First-principles data

OFR2 run on manganese disilicide [P4/mmm, tetragonal] finished: theoretical band gap = 0.00 eV
EV93 run on InGaAl2Sb4 [P-4m2] finished: theoretical band gap = 0.83 eV
MS2 run on Sn8RuMn3 [P422, tetragonal] finished: theoretical band gap = 0.00 eV
HISS run on SnMnAg2Se4 [I-42m, tetragonal], in the Ag2CdSnSe4 lattice finished: theoretical band gap = 1.26 eV
GGA-PBEsol run on Mo4ZrTa [F-43m, cubic] finished: theoretical band gap = 0.00 eV
HSE06 run on NaBrF2 [P6_3/mmc, hexagonal], under 8 GPa finished: theoretical band gap = 2.64 eV
HISS run on MoP2 [C2/m], +3% biaxial strain in the (001) plane finished: theoretical band gap = 0.00 eV; vs measured: unstrained MoP2 (orthorhombic Cmc21): band gap = 0 eV (metallic, no gap)
GW (G₀W₀@HSE06) run on Sc2RbCl7 [Cmmm, orthorhombic] finished: theoretical band gap = 5.47 eV
HISS run on AgLaTe [P4/nmm, tetragonal], +1.5% [100] uniaxial strain finished: theoretical band gap = 0.00 eV
DD-PBE0 run on MnPbBr2I2 [C2/m, monoclinic], in the PbCdBr2I2 lattice finished: theoretical band gap = 3.54 eV
SCAN0 run on Y2ScInN4 [P4mm], -2% biaxial strain in the (001) plane finished: theoretical band gap = 2.45 eV
HSE12s run on CoFeLaP2 [I-4m2, tetragonal] finished: theoretical band gap = 0.00 eV
HSE06 run on β-aluminum titanate, under biaxial strain of +1.5% in the (100) plane, other dimensions fixed finished: theoretical band gap = 4.76 eV
HSE06 run on CdHg4S3Te2 [Cm] finished: theoretical band gap = 0.21 eV
GGA-PBEsol run on Ti2ZrHfN2 [Pm, monoclinic] finished: theoretical band gap = 0.00 eV
HSE06 run on monoclinic aluminum niobate, uniaxial strain ∥ [010]: +3%, transverse dimensions constant finished: theoretical band gap = 5.01 eV
optB88-vdW run on RhV [Cmmm, orthorhombic] finished: theoretical band gap = 0.00 eV
HSE06 run on Al3GaIn2P6 [P-4m2, tetragonal] finished: theoretical band gap = 2.27 eV
r2SCAN+D3(BJ) run on In3Ru [P4_2/mnm, tetragonal] finished: theoretical band gap = 0.38 eV
optB86b-vdW run on Zn2AlSrSi2 [P-3m1, trigonal], in the SrMgZn2Si2 lattice finished: theoretical band gap = 0.00 eV
r²SCAN run on orthorhombic SnWO4, +1.5% (001) biaxial strain (remark: doubtful: two programs disagree under PBEsol) finished: theoretical band gap = 1.62 eV; vs measured: unstrained SnWO4 (α, orthorhombic, Pnna): band gap = 1.7 eV
r²SCAN run on Ca2RbCsSb2 [P4mm, tetragonal] finished: theoretical band gap = 2.02 eV
r²SCAN run on AlCuNb4 [I422, tetragonal] finished: theoretical band gap = 0.00 eV
HSE06 run on HgTl2SiSe4 [I-42m, tetragonal], under 1 GPa finished: theoretical band gap = 1.36 eV